Calculated properties

(101)-oriented PdRb2Br4Cl2 surface [I4/mmm], 11.8 Å thick film / PET-OMAD-S (machine-learned potential) / surface energy γ 0.06 J m-2
TiS2 [C2/m], 2D slab, layer count 3 / HSE06+D3(BJ) / computed Eg^dir 1.138 eV
(100)-oriented IrNb surface [Pmma], 6.8 Å thick film / r²SCAN / surface energy γ 2.50 J m-2
PdBaS2, slab model of the (110) surface, t ≈ 11 Å, outermost Ba atoms replaced with Sr / WC / EA 3.14 eV
CuMg2TeO6 [P1], neutral Mg vacancy (6-fold site), 30-atom supercell / r²SCAN / largest on-site spin moment 0.884 μB
ordered Sn0.3125Ge0.6875 [Pm], In at the Sn position (site 5 of 5), 1-in-10 replacement / SevenNet-l3i5 (machine-learned potential) / substitution energy E_sub 0.21 eV
(101)-oriented In2BaTe4 surface [P4/nbm], 5.4 Å thick film / r²SCAN+D4 / computed Eg^dir 1.912 eV
IrCoTa10 [C2/m] / r²SCAN / mass per unit volume 16.71 g/cm³ / mean nearest-neighbor separation 2.768 Å / unit-cell parameter a 9.098 Å / cell length b 9.082 Å / unit-cell edge length c 5.451 Å / cell angle beta (conventional cell) 114.6 deg
Cu2AgPt9 [P4/mmm], In at the Ag position, 1-in-4 replacement / GGA-PBEsol / substitution energy E_sub -1.43 eV
YNbSi [I4/mmm], (100) surface, 3.9 Å film / r²SCAN / density of states within about 0.2 eV of the Fermi energy 1.312 states/eV per atom
Ga2O3 [R3m], Si substituting for Ga (5-fold site), 1 in 14 / HSE / computed largest gap near EF 3.425 eV / computed energy of the lowest unoccupied state relative to the highest occupied state 0.000 eV [experimental value: undoped Ga2O3 (monoclinic, C2/m): band gap 4.9 eV]
Ga5Co4Mn [P4/mmm] / r²SCAN / density of states within about 0.2 eV of the Fermi energy 0.498 states/eV per atom / near-EF spin polarization 21.27 % / largest on-site spin moment 3.286 μB
PbLa4GeI4 [C2/m] / MACE-MPA-0+D3(BJ) (machine-learned potential) / modulus of rigidity (Hill average) 12.51 GPa / isotropic Young's modulus in the Voigt–Reuss–Hill (VRH) scheme 32.30 GPa / frequency of the highest optical mode at Γ in the computed cell 156.8 cm^-1 / mixing enthalpy with respect to R-3m La2PbI2 and R-3m La2GeI2 2.484 meV atom⁻¹ / ν (Hill average) 0.291
trigonal Te [P3121], (0001) surface, 4.0 Å film / GGA-PBEsol (remark: doubtful) / workfunction 4.06 eV [experimental value: Te (P3121): work function 5 eV (photoelectric)]
Ni4Co2La3 [C2/m], Ba at the La position (site 2 of 2), 1-in-9 replacement / GAM (remark: doubtful: it includes the strain energy of another functional's geometry) / substitution energy E_sub 1.71 eV
pyrite-type MgO2, Rh at the Mg position, 1-in-8 replacement / GGA-PBEsol / substitution energy E_sub 5.42 eV
tetragonal zircon BiVO4 [I41/amd], Li substituting for V, 25% Li / HSE / ⟨dNN⟩ (dopant site, 4-fold coordination) 2.236 Å / ΔV_atom/V_atom -0.030 %
C54 Al2Ru, Lu at the Ru position, 1-in-8 replacement / HSE / computed energy of the lowest unoccupied state relative to the highest occupied state 0.000 eV
L10 IrV [P4/mmm], Sn at the Ir position, 1-in-16 replacement / HSE / density of states within about 0.4 eV of the Fermi energy 0.555 states/eV per atom
Cu2ZnSnS4 [I-42m], Bi substituting for S, 1 in 16 / r²SCAN / substitution energy E_sub 2.42 eV
GaAlO3 [Cm], N substituting for O (site 1 of 9), 1 in 27 / r²SCAN / net μ_spin per cell 1 μB / largest on-site spin moment 0.645 μB
Mn2Fe3Pd3Ni2 [P4mm] / GGA-PBEsol (remark: not the ground state) / density of states within about 0.4 eV of the Fermi energy 0.899 states/eV per atom / near-EF spin polarization -46.14 % / largest on-site spin moment 3.700 μB
Al2Ni8RhNb [P4/mmm], Pt at the Rh position, 1-in-4 replacement / GGA-PBEsol / density of states within about 0.4 eV of the Fermi energy 0.893 states/eV per atom
1T-PtS2 / rVV10 / volume 19.1 Å^3/atom [experimental value: volume 18.26 Å³/atom (diffraction)]